DFT results

Crystal & Symmetry & System & Functional & Result & experiment \\
\hline
BiSb3SeTe5 & R3m & - & r2SCAN+D3(BJ) & lowest optical phonon at the zone centre (negative if imaginary) 15.81 cm⁻¹ & - \\
SrNiGaGe2 & I4mm & - & DFT (r2SCAN) & resistivity times mean free path, ρλ (along c) 16.41 10⁻¹⁶ Ω m² & - \\
LiCdAlS3 & Cm & - & SevenNet-0 (machine-learned potential) & bulk modulus 40 GPa & - \\
YScGe2O7 & C2 & - & DFT (r2SCAN) & formation energy -2.8 eV/atom & - \\
Nb2Mn3Si & R-3m & - & PBEsol+SOC & net magnetic moment 0.5 μB/atom & - \\
Sn3Si6C & Imm2 & +3% equibiaxial strain in (001) & PET-OMat-S (machine-learned potential) & volume 23 Å³/atom & - \\
anti-CdI2-type Ti2O & P-3m1 & - & hybrid DFT (HSE06) & volume 12 Å³/atom & - \\
rutile RuO2 & - & under uniaxial strain of +1.5% in the [100] direction & AM05 & volume 10 Å³/atom & unstrained RuO2 (P42/mnm): volume 10.45 Å³/atom (diffraction) \\
Rb3LuBr4Cl2 & P-1 & - & DFT (r2SCAN) & calculated band gap 5.2 eV & - \\
Ta4CoSi & I422 & +1.6% uniaxial strain along [110] & DFT (r2SCAN) & volume 16 Å³/atom & - \\
Cu2In2Sn & P-3m1 & - & PET-MAD-S 1.6 (machine-learned potential) & elastic constant C44 8.23 GPa; Poisson's ratio (Hill average) 0.405; longitudinal speed of sound in a polycrystal 3.327 km/s; transverse speed of sound in a polycrystal 1.327 km/s; elastic Debye temperature 165.1 K & - \\
δ-Cr & - & - & DFT-PBEsol & density of states within about 0.4 eV of the Fermi level 0.824 states/eV per atom & - \\
Hf3Nb5Ru4 & I4/mmm & - & r2SCAN+D3(BJ)-ATM+SOC & calculated band gap 0.0 eV & - \\
Ba2AuSb & Fm-3m & +3% biaxial strain in the (001) plane & DFT (LDA) & energy relative to the unstrained cell 13.75 meV/atom; mean in-plane stress, positive in tension 2.305 GPa & - \\
ZrTe2 & R-3m & -0.5% equibiaxial strain in (0001) & HSE06+D3(BJ) & density of states within about 0.2 eV of the Fermi level 0.213 states/eV per atom; mean Fermi velocity 6.073 10⁵ m/s; energy relative to the unstrained cell 0.537 meV/atom; mean in-plane stress, positive in tension -0.426 GPa & - \\
Li4OBr2 & I4/mmm & +2.25% strain along [110], no Poisson relaxation & DFT (r2SCAN) & calculated band gap 5.3 eV & - \\